Computed values

## sodalite-type magnesium oxide, Au incorporated on the Mg sublattice, 1/12 substitution
PBE results
lattice parameter a: 5.673 angstrom
average bond length at the dopant site (4 nearest neighbors): 2.285 angstrom
volume change per atom: 2.420 %

## WSeTe (P63mc)
rVV10 results
lattice parameter a: 3.473 angstrom
unit-cell parameter c: 13.69 angstrom

## cadmium telluride
PBEsol results
lattice parameter a: 6.493 angstrom
mass density: 5.825 g/cc
average distance from each atom to its closest neighbor: 2.811 angstrom
mean nearest-neighbour (NN) distance of tellurium for a coordination number of 4: 2.811 angstrom
observed: a = 6.481 Å, density 5.85 g/cm³ (polycrystal, hot-pressed)

## InGa2P3 (P3m1, trigonal), Ge incorporated on the Ga sublattice (site 1 of 2), 1/8 substitution
PBEsol results
lattice parameter a: 3.973 angstrom
unit-cell parameter c: 9.669 angstrom
average bond length at the dopant site (4 nearest neighbors): 2.413 angstrom
volume change per atom: 0.992 %

## Zn6S5Se (P3m1, trigonal), In incorporated on the Zn sublattice (site 5 of 6), 1/18 substitution
PBEsol results
lattice parameter a: 3.846 angstrom
unit-cell parameter c: 18.97 angstrom
average bond length at the dopant site (4 nearest neighbors): 2.628 angstrom
volume change per atom: 2.700 %

## Fe3Co5 (Pmm2, orthorhombic), Ru incorporated on the Fe sublattice (site 3 of 3), 16.7% Ru doping
PBE results
lattice parameter a: 2.868 angstrom
unit cell dimension b: 4.015 angstrom
unit-cell parameter c: 8.026 angstrom
average bond length at the dopant site (8 nearest neighbors): 2.499 angstrom
volume change per atom: 1.921 %

## magnesium orthosilicate (P-3m1, trigonal), F incorporated on the O sublattice (site 1 of 2), 1/24 substitution
r²SCAN results
lattice parameter a: 5.932 angstrom
unit-cell parameter c: 4.878 angstrom
average distance from the dopant site to its nearest neighbor: 1.919 angstrom
volume change per atom: 1.865 %

## HfMoN2O2 (C2/m)
r²SCAN results
lattice parameter a: 12.95 angstrom
unit cell dimension b: 3.915 angstrom
unit-cell parameter c: 6.834 angstrom
mass density: 6.703 g/cc
average distance from each atom to its closest neighbor: 1.910 angstrom
β (conventional cell): 107.0 deg

## BaSrRh4Ge4 (C2/m, monoclinic)
PBEsol results
lattice parameter a: 11.86 angstrom
unit cell dimension b: 4.179 angstrom
unit-cell parameter c: 8.366 angstrom

## AlGaTe2, isolated sheet
r²SCAN results
lattice parameter a: 4.087 angstrom
unit cell dimension b: 10.05 angstrom
vertical distance between the top and bottom atoms: 3.580 angstrom

## Ni2GaSb (Pmn21, orthorhombic)
PBEsol results
lattice parameter a: 3.666 angstrom
unit cell dimension b: 5.513 angstrom
unit-cell parameter c: 5.834 angstrom
mass density: 8.701 g/cc
average distance from each atom to its closest neighbor: 2.421 angstrom
shortest interatomic contact: 2.383 angstrom

## Nb3WO8 (C2/m)
PBEsol results
lattice parameter a: 9.891 angstrom
unit cell dimension b: 5.640 angstrom
unit-cell parameter c: 4.939 angstrom
mass density: 7.117 g/cc
average distance from each atom to its closest neighbor: 1.999 angstrom
β (conventional cell): 90.21 deg

## diiron silicide (Fmmm, orthorhombic)
PBEsol results
lattice parameter a: 3.762 angstrom
unit cell dimension b: 3.764 angstrom
unit-cell parameter c: 8.799 angstrom
mass density: 7.451 g/cc
average distance from each atom to its closest neighbor: 2.356 angstrom
mean nearest-neighbour (NN) distance of iron for a coordination number of 14: 2.548 angstrom
observed: Fe2Si (phase not stated): density 7 g/cm³

## GaAl3N4 (Pm, monoclinic), O incorporated on the N sublattice (site 2 of 4), 1/16 substitution
r²SCAN results
lattice parameter a: 5.068 angstrom
unit cell dimension b: 3.108 angstrom
unit-cell parameter c: 5.440 angstrom
average bond length at the dopant site (4 nearest neighbors): 1.980 angstrom
volume change per atom: 0.602 %

## SiGe (P1), In substituting for Si (site 6 of 6), 1 in 24
r²SCAN results
lattice parameter a: 3.939 angstrom
unit cell dimension b: 6.822 angstrom
unit-cell parameter c: 10.43 angstrom
average bond length at the dopant site (4 nearest neighbors): 2.552 angstrom
volume change per atom: 1.210 %

## TiSTe (P3m1, trigonal)
PBE+D3(BJ) results
lattice parameter a: 3.510 angstrom
unit-cell parameter c: 6.079 angstrom
mass density: 5.313 g/cc
average distance from each atom to its closest neighbor: 2.521 angstrom
average layer-to-layer distance: 6.079 angstrom